PBEsol predicts that Ag$_3$BiSe$_4$ (P$\bar{4}$3m) (remark: without LO-TO splitting) has an ω$_{max}$(Γ) of 174 cm-1. HSE06 predicts that Tl$_2$MnCl$_5$Br (I4mm) (on the lattice of Cs2MnCl5Br) (remark: without LO-TO splitting) has an ω$_{max}$(Γ) of 341 cm-1. r2SCAN gives Au$_3$PSe$_4$ (Pmn2$_1$) (remark: without LO-TO splitting) an ω$_{max}$(Γ) of 390 cm-1. r2SCAN gives CuBC$_4$N$_4$ (copper(I) tetracyanoborate) (P$\bar{4}$3m) (-3% uniaxial strain along [001]) (remark: without LO-TO splitting) an ω$_{max}$(Γ) of 2316 cm-1. PET-OMAD-S (machine-learned potential) gives LaTiP2 (R-3m) (remark: without LO-TO splitting) an ω$_{max}$(Γ) of 319 cm-1. r2SCAN gives Ba$_2$AsCl (P4/mmm) (remark: without LO-TO splitting) an ω$_{max}$(Γ) of 158 cm-1. HSE06 gives ScCuTe2 (P-421m) (remark: without LO-TO splitting) an ω$_{max}$(Γ) of 231 cm-1. PBEsol gives CaScSeS (R3m) (remark: without LO-TO splitting) an ω$_{max}$(Γ) of 300 cm-1. HSEsol gives BaAuSn (P6$_3$/mmc) (+0.75% biaxial strain in the (11-20) plane) (remark: without LO-TO splitting) an ω$_{max}$(Γ) of 157 cm-1. r2SCAN predicts that HfTi$_2$GeO$_8$ (Cmm2) (remark: without LO-TO splitting) has an ω$_{max}$(Γ) of 817 cm-1. rVV10 gives SeS$_2$ (selenium disulfide) (P1) (remark: doubtful: it relaxed to a cell whose proportions differ from the given one's by over 8%; without LO-TO splitting) an ω$_{max}$(Γ) of 422 cm-1. r2SCAN predicts that CsCuTe (P$\bar{6}$m2) (remark: without LO-TO splitting) has an ω$_{max}$(Γ) of 169 cm-1. PBEsol predicts that rock-salt SrO (Fm-3m) (+0.75% uniaxial strain along [001]) (remark: without LO-TO splitting) has an ω$_{max}$(Γ) of 209 cm-1. When unstrained SrO (Fm-3m) is measured, the highest zone-centre phonon is 224.2 cm⁻¹ (TO mode). HSE06 gives NaHgSbTe$_4$ (I$\bar{4}$) (remark: without LO-TO splitting) an ω$_{max}$(Γ) of 205 cm-1. r2SCAN gives ordered LuCl$_{1.5}$I$_{1.5}$ (P$\bar{6}$) (remark: without LO-TO splitting) an ω$_{max}$(Γ) of 277 cm-1. HSE06+D3(BJ) predicts that As2Se3 (C2/m) (+3% uniaxial strain along [100]) (remark: without LO-TO splitting) has an ω$_{max}$(Γ) of 264 cm-1.